Simulation summary

DFT-PBEsol predicts that LaCu4Ni (Cmmm) has a calculated Eg of 0.00 eV.
DFT (LDA) predicts that a sheet of WSTe (Cm) (2-layer) has a calculated Eg of 1.01 eV.
DFT-PBE predicts that a (11-20) slab of V2CSi (R-3m) (thickness t = 4.3 Å) has a calculated Eg of 0.00 eV.
RPBE predicts that Na2Li4MnCl8 (I4/mmm) has a calculated Eg of 2.55 eV.
DFT-PBEsol predicts that a (100) slab of t-zirconia (thickness t = 7.2 Å) has a calculated Eg of 3.44 eV. Measurements on bulk ZrO2 (tetragonal, P42/nmc) find a band gap of 5.8 eV.
GLLB-SC predicts that Mg3Se2S (Cmc21) has a calculated Eg of 5.34 eV.
PBE0 predicts that KRbSn2O3 (R-3m) has a calculated Eg of 2.39 eV.
PW91 gives silicon a calculated Eg of 0.62 eV. Experimentally, Si (Fd-3m) has a band gap of 1.12 eV (adamantine, 300 K).
DFT-HSE06 predicts that Al4AsPSb2 (P-42m) has a calculated Eg of 1.33 eV.
DFT-PBE predicts that a (110) film of SnO2 (about 7 Å thick, with Nb for the outermost Sn) has a calculated Eg of 0.00 eV.
DFT-PBEsol gives LiMgAs (P4/nmm) a calculated Eg of 0.00 eV.
HSE06@PBE predicts that t-sodium thiophosphate has a calculated Eg of 3.29 eV. In the lab, it shows a band gap of 4.05 eV (powder, UV-vis diffuse reflectance).